According to PBEsol, magnesium metasilicate post-perovskite (ε_[010] = -1%, uniaxial) has a lowest optical phonon at the zone centre (negative if imaginary) of 215.3 cm⁻¹, a mean electronic relative permittivity of 3.422 and a long-wavelength refractive index (mean over directions) of 1.850. In the lab, unstrained MgSiO3 (Pbca) shows an electronic permittivity of 2.66 (along c, 60 K, polarised infrared reflectance). In the lab, unstrained MgSiO3 (enstatite (orthorhombic)) shows a refractive index of 1.65 (at 589 nm, single value).
At the HSE06+D3(BJ) level, MoSSe (Cm) (biaxially strained by +1.5% in the (100) plane) shows a lowest optical phonon at the zone centre (negative if imaginary) of 125.5 cm⁻¹.
According to BEEF-vdW, SrPt2Au3 (P6/mmm) has a lowest optical phonon at the zone centre (negative if imaginary) of 38.33 cm⁻¹.
At the PBEsol level, K₂AuH₅ (I4mm) shows a lowest optical phonon at the zone centre (negative if imaginary) of 86.33 cm⁻¹, a mean electronic relative permittivity of 3.457 and a long-wavelength refractive index (mean over directions) of 1.859.
At the PBEsol level, magnesium germanium nitride (I4̄2d) (at a pressure of 9 GPa) shows a lowest optical phonon at the zone centre (negative if imaginary) of 254.1 cm⁻¹, a mean lattice thermal conductivity at 300 K of 66.62 W/(m K), a lattice thermal conductivity across the c axis at 300 K of 64.98 W/(m K), a lattice thermal conductivity along the c axis at 300 K of 69.91 W/(m K) and a mean lattice thermal conductivity at 300 K with a single isotope of each element of 74.51 W/(m K).
At the SevenNet-0 (machine-learned potential) level, Hg₃ZnS₄ (R3m) shows a lowest optical phonon at the zone centre (negative if imaginary) of 20.45 cm⁻¹.
At the EAM (force field) level, Ni5Au (P4/mmm) shows a lowest optical phonon at the zone centre (negative if imaginary) of 68.08 cm⁻¹.
According to r2SCAN, wolframite-type NiMoO4 (P2/c) (+2% biaxial strain in the (010) plane, other dimensions held) (remark: not the ground state) has a lowest optical phonon at the zone centre (negative if imaginary) of 88.94 cm⁻¹.
At the r2SCAN level, Co₂Al₃ (P3̄m1) shows a lowest optical phonon at the zone centre (negative if imaginary) of 207.2 cm⁻¹.
At the r2SCAN level, ScIn₂AlN₄ (R3̄m) (at a pressure of 4 GPa) shows a lowest optical phonon at the zone centre (negative if imaginary) of 99.33 cm⁻¹, a mean lattice thermal conductivity at 300 K of 8.672 W/(m K), a lattice thermal conductivity across the c axis at 300 K of 9.298 W/(m K), a lattice thermal conductivity along the c axis at 300 K of 7.419 W/(m K) and a mean lattice thermal conductivity at 300 K with a single isotope of each element of 8.679 W/(m K).
At the PBEsol+D3(BJ) level, cubic dimagnesium silicide (+2% (111) biaxial strain, out-of-plane dimension fixed) shows a lowest optical phonon at the zone centre (negative if imaginary) of 277.7 cm⁻¹.
At the optB88-vdW level, ScWV₄ (F4̄3m) shows a lowest optical phonon at the zone centre (negative if imaginary) of 127.4 cm⁻¹.